Calculated properties

We ran PBEsol on Al5N6Y (P2/m) and found that its density is 4.538 g/cm³, its mean distance to the nearest neighbour is 2.038 Å, its lattice constant a is 5.171 Å, its lattice constant b is 2.983 Å, its lattice constant c is 7.304 Å and its β of the conventional cell is 90.15 °.

We ran Stillinger-Weber (force field) on ordered Cd0.8Zn0.2Se (I-4m2) (-0.8% strain applied along the [001] axis) and found that its volume is 26.5 Å³ per atom.

Experimentally, PbTe (Fm-3m) has a volume of 33.73 Å³/atom (diffraction). When rock-salt PbTe (Fm-3m) is calculated with PBEsol, the volume is 33.2 Å³ per atom.

We ran HSE06@PBE on a 2D form of BiSb5Te9 (ε = +2% along the shortest lattice translation, zero transverse strain) and found that its calculated band gap is 0.94 eV.

When Mg3Zn2Cd3Te8 (Pm) is calculated with PET-OMat-S (machine-learned potential), the bulk modulus is 36 GPa.

We ran r2SCAN on BiFeO6PbTi (Imm2) (biaxially strained by +2% in the (001) plane) and found that its electron effective mass is 1.47 electron masses.

When Ni6GaSn (P-6m2) (+2.4% biaxial strain in the (0001) plane) is calculated with PBE, the strain normal to the (0001) plane is -1.809 %.

We ran r²SCAN+rVV10 on Mo3Se2Te6W (P3m1) (biaxially strained by +2.4% in the (0001) plane) and found that its lattice constant a is 3.564 Å, its lattice constant c is 27.51 Å, its density is 7.655 g/cm³, its mean distance to the nearest neighbour is 2.680 Å, its shortest distance from Te to its first shell of neighbours is 2.725 Å and its longest distance from Te to its first shell of neighbours is 2.733 Å.

When InBi (P4/nmm) is measured, the volume is 29.88 Å³/atom (diffraction). We ran r²SCAN+rVV10 on indium bismuthide (P4/nmm) and found that its volume is 30.5 Å³ per atom.

We ran PBE on a 2D form of GeSbTe4Y and found that its mean in-plane Young's modulus of the sheet is 58.07 N/m.

When WMoSSe3 (P3m1) is calculated with LDA, the electron effective mass is 0.53 electron masses.

We ran MACE-MPA-0 (machine-learned potential) on BaCaHf2O6 (Pm) (remark: doubtful) and found that its shear modulus (Hill average) is 54.37 GPa, its Young's modulus (Hill average) is 144.6 GPa, its Poisson's ratio (Hill average) is 0.330, its longitudinal speed of sound in a polycrystal is 5.454 km/s, its transverse speed of sound in a polycrystal is 2.747 km/s and its elastic Debye temperature is 375.8 K.